First-principles data

formula	space group	system	lab value	theory	remark	result
rock-salt SrS	-	-	formation enthalpy = -473 kJ/mol, or -2.45 eV/atom (298 K, thermochemical tables)	r2SCAN meta-GGA	-	formation energy per atom -2.5 eV atom⁻¹
In3Al6BC2	C2/m	-	-	GGA-PBEsol	-	formation energy per atom 0.1 eV atom⁻¹
AlV₂C MAX phase	-	-	-	HSE06 hybrid DFT	-	density of states within about 0.4 eV of the Fermi energy 0.409 states/eV per atom
PdCo₃	P4/mmm	iridium at the palladium position, 1 in 8	-	r2SCAN meta-GGA	-	density of states within about 0.4 eV of the Fermi energy 0.817 states/eV per atom; electron spin polarization in an energy window around EF -63.08 %; net spin magnetic moment per cell 48.12 Bohr magnetons; largest local spin magnetic moment μ_spin 2.016 Bohr magnetons
Zn₂HgS₂Te	P3m1	-	-	Stillinger-Weber (force field)	-	elastic constant C44 21.82 GPa; Poisson's ratio νH in the Hill approximation 0.360
Rh₂Sb	Pnma	(100)-oriented surface, 11.4 Å film	-	r2SCAN meta-GGA	-	average distance from each atom to its closest neighbor 2.599 Å; separation of the film's two opposite outermost atomic planes 10.54 Å; shortest interatomic distance 2.542 Å
Ga₂In₂Sc₃N₇	R3m	-	-	r2SCANh	-	calculated widest gap in the density of states around EF 2.783 eV; calculated HOMO-LUMO gap 2.783 eV
Cr₃N₂	R3̄c	-	-	r2SCAN meta-GGA	-	cell parameter a 4.662 Å; lattice parameter c 14.27 Å; theoretical density 6.828 g/cm^3; average distance from each atom to its closest neighbor 1.911 Å; shortest interatomic distance 1.911 Å
Zn₂ScLa	P4/mmm	(110)-oriented surface, 9.7 Å film	-	HSE06 hybrid DFT	doubtful: it includes the strain energy of another functional's geometry	specific surface energy 1.0 J m-2
In3Ga3Al2P8	Pm	neutral In-on-Al antisite (site 2 of 2), 32-atom cell	-	GW (G0W0 from r2SCAN)	-	calculated widest gap in the density of states around EF 1.954 eV; calculated HOMO-LUMO gap 1.954 eV
PtCo₅TaTi	Pmm2	zirconium at the tantalum position, 1 in 4	-	r2SCAN meta-GGA	-	cell parameter a 3.615 Å; b-axis lattice constant 3.669 Å; lattice parameter c 7.328 Å; average distance from the dopant site to its 12 nearest neighbors 2.633 Å; per-atom volume change ΔV/V0 0.790 %
HfTaCN	R-3m	(11-20) surface, 7.9 Å film	-	r2SCAN+SOC	-	density of states within about 0.2 eV of the Fermi energy 0.485 states/eV per atom